compound & symmetry & expt. & theory & result \\
\hline
lithium gallium selenide (LiGaSe$_2$) & Pna2$_1$ & band gap = 3.13 eV (295 K, optical transmittance), band gap = 3.66 eV (at 80 K, from the optical absorption edge, on a single crystal) & HSE06 & calculated minimum direct energy gap 3.21 eV; calculated fundamental gap including spin–orbit effects 3.09 eV \\
YHfF$_7$ & P2$_1$ & - & HSE06 & calculated minimum direct energy gap 9.19 eV \\
LiCaSb & Pnma & - & HSE06 & calculated minimum direct energy gap 1.22 eV; calculated fundamental gap including spin–orbit effects 1.06 eV \\
nordenskiöldine (CaSn(BO$_3$)$_2$) & - & - & HSE06 & calculated minimum direct energy gap 6.24 eV; calculated fundamental gap including spin–orbit effects 5.88 eV \\
K3LiPb4 & Cmcm & - & HSE06 & calculated minimum direct energy gap 0.70 eV; calculated fundamental gap including spin–orbit effects 0.48 eV \\
BaMgF4 & Cmcm & BaMgF4 (Cmc21): optical gap = 9.5 eV (absorption onset from transmission and excitation spectra) & HSE06 & calculated minimum direct energy gap 9.54 eV \\
GaAl$_2$P$_3$ & Cc & - & HSE06 & calculated minimum direct energy gap 2.63 eV; calculated fundamental gap including spin–orbit effects 2.26 eV \\
Hg$_2$BeTe$_3$ & Cmc2$_1$ & - & HSE06 & calculated minimum direct energy gap 1.22 eV \\
AlSiTe$_3$ & P$\bar{3}$1m & - & HSE06 & calculated minimum direct energy gap 1.86 eV; calculated fundamental gap including spin–orbit effects 1.46 eV \\
Sc$_2$Ti$_2$O$_7$ & C2/m & - & HSE06 & calculated minimum direct energy gap 5.58 eV \\
KCuO2 & Cmcm & - & HSE06 & calculated minimum direct energy gap 3.35 eV \\
BiCuOSe & P4/nmm & - & HSE06 & calculated minimum direct energy gap 1.23 eV \\
Sr$_3$Zn$_2$P$_4$ & C2/m & - & LAK & calculated minimum direct energy gap 0.20 eV; calculated fundamental gap including spin–orbit effects 0.17 eV \\
MgSn(BO3)2 & R-3 & - & HSE06 & calculated minimum direct energy gap 5.93 eV \\
Ag$_2$ZnGeTe$_4$ & I$\bar{4}$ & - & HSE06 & calculated minimum direct energy gap 0.86 eV; calculated fundamental gap including spin–orbit effects 0.63 eV \\
MnCr$_2$O$_8$ & P$\bar{3}$ & - & HSE06 & calculated minimum direct energy gap 2.95 eV \\